cooperite (PtS), -1.5% uniaxial deformation along [100], cell otherwise fixed
functional: DFT-r2SCAN
lowest optical phonon at the zone centre (negative if imaginary): 109.2 cm⁻¹

K2Pt3Se4 (Fmmm)
functional: DFT-r2SCAN
formation energy: -0.77 eV/atom

Y2Co2RhSn (C2/m)
functional: PET-OMat-S (machine-learned potential)
remark: without LO-TO splitting
highest zone-center phonon frequency: 284 cm-1

TiHf2Ge6 (C222)
functional: DFT-PBEsol
transverse speed of sound in a polycrystal: 3.190 km/s
elastic Debye temperature: 410.4 K

RuPt (Pmma), on the lattice of RuRh
functional: DFT-PBEsol
electron-phonon coupling constant λ: 0.486
electrons' mean free path at 300 K: 4.302 nm

NbVC (Cmmm)
functional: DFT-PBEsol
volume: 12.4 Å³/atom

CdIrZn2 (I-4m2)
functional: r2SCAN+SOC
density of states within about 0.2 eV of the Fermi level: 0.344 states/eV per atom
mean Fermi velocity: 6.176 10⁵ m/s

BiSBr (P21/m), +1.6% equibiaxial strain in (100)
functional: HSE06+D3
volume: 31.3 Å³/atom
observed: unstrained BiSBr (Pnma): volume 26.00 Å³/atom (diffraction)

ScInF6 (Fm-3m)
functional: PET-MAD-S 1.6 (machine-learned potential)
volume: 17.1 Å³/atom

Sc2YN3 (Immm)
functional: M11-L
hole mass (harmonic mean over directions): 0.407 m_e

TiAgNiAl (F-43m)
functional: DFT-HSE06
theoretical band gap: 0.00 eV

TiMoGe (Pmm2)
functional: DFT-PBEsol
density of states within about 0.2 eV of the Fermi level: 0.556 states/eV per atom
shear modulus (Hill average): 74.17 GPa
Young's modulus (Hill average): 196.3 GPa
resistivity times mean free path, ρλ (mean over directions): 32.90 10⁻¹⁶ Ω m²
Poisson's ratio (Hill average): 0.323
longitudinal speed of sound in a polycrystal: 6.017 km/s